* rhombohedral CNi3, point defect Cl_C, dopant: Cl, 12.5%: r²SCAN-L density of electronic states g(E) within roughly 0.4 eV on either side of the Fermi level 0.671 states/eV per atom
* KSe3Tl (space group Cmc21), (110) facet, 6.0 Å thick layer: HISS+SOC ionization potential 5.1 eV
* SrAs3 (space group C2/m): r²SCAN theoretical density 5.082 g/cm³, average nearest-neighbor distance 2.621 Å, a-axis length 9.660 Å, unit-cell parameter b 7.721 Å, cell length c 5.937 Å, conventional-cell β 112.8 degrees; vs measured: a = 9.605, b = 7.665, c = 5.873 Å (X-ray diffraction, on the paper's own axes)
* CoSSeTi3Zr3 (space group P-6): vdW-DF3-opt1 density of electronic states g(E) within roughly 0.4 eV on either side of the Fermi level 0.825 states/eV per atom
* Cu3Sn, thin (001)-oriented layer, ≈10 Å thick, Sn → Al substitution at the outermost Sn sites: optB88-vdW (remark: doubtful) density of electronic states g(E) within roughly 0.2 eV on either side of the Fermi level 0.334 states/eV per atom
* HfN5Ti2V2 (space group I4/mmm): GGA-PBEsol bulk modulus 298 GPa
* Cs2MgCl4 (space group I4/mmm), (100) surface, 10.1 Å film: GGA-PBEsol calculated bandgap energy 4.3 eV
* Si8Ta6Ti3Zr (space group P1): HSE formation energy per atom -0.8 eV per atom
* ordered Ge0.75Si0.25 (space group Cm), point defect V_Ge^0 (site 2 of 12), 64-atom cell, Si-rich growth conditions: GGA-PBEsol (remark: doubtful) formation energy E_f 2.1 eV
* Se6Sn2Ti (space group P-31m): mBEEF density of electronic states g(E) within roughly 0.4 eV on either side of the Fermi level 0.349 states/eV per atom
* MgLa2ZrO6 (space group P21/c), (010) surface, 11.5 Å film: HSE surface energy σ 1.2 J m-2
* Fe3Ni7Pt2 (space group P4/mmm), point defect V_Ni^0 (next to 4 Fe, 6 Ni and 2 Pt), 48-site supercell, all Δμ = 0 relative to the elemental phases: r²SCAN formation energy E_f 1.7 eV